First-principles data

formula  symmetry  system  functional  remark  result  experiment
Zr₄CoPd  P4/mcc  (101)-oriented surface, thickness t = 8.2 Å  r²SCAN+rVV10  -  work function 3.60 eV  -
As₈Se₃  R3̄m  Cl_Se defect (6-fold site), 1/12 substitution  rev-vdW-DF2  -  substitution energy E_sub -0.16 eV  -
Rb₂MgSnTe₄  I4̄2m  -  HSE06  -  formation energy -0.87 eV per atom  -
RhCu  I4₁/amd  (101)-oriented surface, thickness t = 9.9 Å  HSE06  -  theoretical bandgap energy 0.00 eV  -
MgZr₂Mo  P4/mmm  (110)-oriented surface, thickness t = 9.6 Å  LDA  -  theoretical bandgap energy 0.00 eV  -
Ti4GaC2Se  P-6m2  Zr substituting for Ti (site 2 of 2), 1 in 16  mBEEF  doubtful: it includes the strain energy of another functional's geometry  substitution energy E_sub -0.03 eV  -
Mg3Y4Ag  P4/mmm  -  PBEsol  -  near-Fermi-level density of states (DOS, window half-width ≈ 0.4 eV) 1.002 states/eV per atom  -
δ′-Ti₂N  -  -  r²SCAN  -  formation energy -1.45 eV per atom  Ti2N (P42/mnm): formation enthalpy -397.4 kJ/mol (handbook value quoted as experimental)